| formula | symmetry | case | method | remark | result | experimental value |
|---|---|---|---|---|---|---|
| In2O6ScY | R3 | - | GGA-PBEsol | - | reciprocal of the direction-averaged inverse hole effective mass 1.523 m_e | - |
| Hf2N4NbTi | Pmmm | - | PW91 | - | DOS within ~0.2 eV of EF 0.392 states/eV per atom | - |
| Al4SbP3 | P-43m | - | GGA-PBEsol | - | isotropic Poisson ratio (VRH) 0.276; Vickers hardness HV from an empirical formula 6.049 GPa; polycrystalline longitudinal sound velocity 6.587 km/s; transverse wave speed cT in a polycrystalline solid 3.665 km/s; Debye temperature from elastic wave velocities 430.7 K | - |
| Ge4Si3Sn | R3m | (0001) biaxial strain, ε∥ = -2.25%, ε⊥ = 0 | SevenNet-l3i5 (machine-learned potential) | - | E(ε) − E(0) 12.65 meV per atom; mean in-plane stress (negative in compression) -4.050 GPa | - |
| Hf3N8Si3 | P-6 | - | GGA-PBEsol | - | reciprocal of the direction-averaged inverse hole effective mass 3.823 m_e | - |
| Cu3Ga3Sn2 | P4mm | - | RPBE | doubtful: it includes the strain energy of another functional's geometry | ΔEf 0.13 eV per atom | - |
| MgZnSe2 | R-3m | - | GGA-PBE | - | relative energy vs. the R3m polymorph 168.2 meV per atom | - |
| CaMgO8Pt3 | R3m | - | LDA | - | calculated density 8.231 g/cc; average distance from each atom to its closest neighbor 2.034 Å; lattice parameter along the a axis 6.112 Å; unit cell dimension c 14.55 Å; mean bond length between the Mg site and its 6 nearest neighbours 2.180 Å | - |
| LaPb2NbO6 | Amm2 | +0.75% biaxial strain in the (001) plane | GGA-PBE | - | lattice parameter along the a axis 8.106 Å; cell length b 6.624 Å; unit cell dimension c 6.988 Å; calculated density 6.569 g/cc; average distance from each atom to its closest neighbor 2.088 Å; shortest bond length from O to its first coordination sphere 1.822 Å | - |
| TaWS4 | - | sheet, +4.5% uniaxial strain along a shortest lattice vector, other dimensions held | PW91 | - | DOS within ~0.2 eV of EF 0.380 states/eV per atom | - |
| Br4PbSr | P4/nmm | - | HSE06@PBE | - | calculated lowest direct bandgap 3.857 eV | - |
| GeS4Se4Sn2Zr | P3m1 | - | rev-vdW-DF2 | - | atomic volume 23.7 Å³ per atom | - |
| AuCuSn2 | Imm2 | - | GGA-PBEsol | - | DOS within ~0.2 eV of EF 0.310 states/eV per atom | - |
| CrPt4Ti | P63/mmc | - | GGA-PBE | - | magnetic moment per atom 0.00 μB per atom | - |
| Ni2SiAs | Pmn21 | on the lattice of Ni2GaAs | LDA | doubtful | total density of states (TDOS) at EF 0.417 states/eV per atom | - |
| Cu3Ru2 | R-3m | -1.5% (0001) biaxial strain | CHGNet 0.3.0 (machine-learned potential) | - | E(ε) − E(0) 5.463 meV per atom; mean in-plane stress (negative in compression) -5.224 GPa | - |
| cobalt orthotellurate | R3 | - | PET-OMat-S (machine-learned potential) | not the ground state; without LO-TO splitting | highest optical phonon frequency at Γ 621 cm⁻¹ | - |
| Fe6GaSn | P4/mmm | at 15 GPa | GGA-PBEsol | - | lattice parameter along the a axis 3.620 Å; unit cell dimension c 7.068 Å; calculated density 9.386 g/cc; average distance from each atom to its closest neighbor 2.493 Å; shortest bond length from Sn to its first coordination sphere 2.560 Å; longest Sn bond length in the first coordination shell 2.590 Å | - |
| O7ScSi2Y | C2 | +2% (010) biaxial strain | GGA-PBEsol | doubtful | E(ε) − E(0) 7.750 meV per atom | - |
| titanium monoaluminide | P-6m2 | - | RPBE | - | DOS within ~0.2 eV of EF 1.296 states/eV per atom; mean Fermi speed 2.869 10⁵ m/s | - |
| BrGe2N | Pmn21 | in the Ge2NCl lattice | rev-vdW-DF2 | doubtful | reciprocal of the direction-averaged inverse hole effective mass 0.666 m_e | - |
| Ge5SiSn2 | R3m | -1% (0001) biaxial strain | GFN1-xTB (tight binding) | - | atomic volume 25.7 Å³ per atom | - |
| Cd4HgS3Se2 | R3m | - | GGA-PBEsol | - | atomic volume 26.3 Å³ per atom | - |
| Se4SnTi | - | 2D sheet | revPBE | - | DOS within ~0.2 eV of EF 0.197 states/eV per atom | - |
| AlInP2 | P3m1 | - | revTPSS | - | atomic volume 23.1 Å³ per atom | - |
| B2 InPd | - | at 9 GPa | r²SCAN | - | atomic volume 16.5 Å³ per atom | - |
| wurtzite aluminium arsenide | - | - | LDA | - | Voigt–Reuss–Hill shear modulus 39.67 GPa; Young's modulus (Voigt–Reuss–Hill average) 101.3 GPa; elastic modulus C11 134.6 GPa; elastic modulus C12 53.17 GPa; elastic modulus C13 38.37 GPa | AlAs (F-43m): shear modulus = 44 GPa, Young's modulus = 116 GPa |
| shcherbinaite (divanadium pentoxide) | - | -1.5% (100) biaxial strain | r²SCAN | - | atomic volume 12.3 Å³ per atom | unstrained V2O5 (Pmmn): volume = 12.80 Å³/atom (292 K, diffraction) |
| Tm2Ni21B6 | Fm-3m | - | GGA-PBE | - | ΔEf -0.36 eV per atom | - |
| Mn2SnV | Fm-3m | - | r²SCAN | doubtful | elastic modulus C12 88.54 GPa; elastic modulus C44 84.25 GPa; max. atomic spin moment ms 3.709 Bohr magnetons; isotropic Poisson ratio (VRH) 0.313; polycrystalline longitudinal sound velocity 4.597 km/s; transverse wave speed cT in a polycrystalline solid 2.398 km/s | - |
| In2Te5 | I4/m | - | optB88-vdW | doubtful: it includes the strain energy of another functional's geometry | ΔEf -0.19 eV per atom | In2Te5 (phase not stated): formation enthalpy = -175.3 kJ/mol (298.15 K) |
| EuHo2O4 | Pnma | - | PBE+U | - | ΔEf -3.76 eV per atom | - |